formula, symmetry, theory, result, experimental value
GaHf3N2, P-6m2, DFT (r2SCAN), shear modulus 119 GPa; modulus of elasticity in tension 296 GPa, -
monoclinic MgZr₂O₅, C2/c, DFT (r2SCAN), magnetic moment 0.00 μB per atom, -
A-type La₂O₃, -, r2SCAN+rVV10, atomic volume 16.2 Å3/atom, La2O3 (Ia-3): volume = 18.62 Å³/atom (diffraction)
tetragonal BaY₂O₂, I4/mmm, DFT (r2SCAN), shear modulus 18 GPa; modulus of elasticity in tension 47 GPa, -
Cu2MgSiS4, Pmn21, hybrid DFT (HSE06), calculated band gap E_g 3.09 eV, "band gap = 3.2 eV (powder, UV/Vis/NIR diffuse reflectance)"
tetragonal BiCu₃Se₄, I-42m, DFT (r2SCAN), ρ_calc 6.37 g/cm3; decomposition energy (negative if stable) 38 meV/atom; cohesion energy 3.24 eV/atom; electronic DOS g(E_F) 0.56 per eV per atom, -
perovskite YRuO₃ (001), -, DFT (r2SCAN), surface energy per unit area 1.68 J/m², -
monoclinic CuAlTeS, Cc, DFT (r2SCAN), calculated E_g^dir 1.82 eV; calculated energy gap including spin-orbit interaction 1.80 eV, -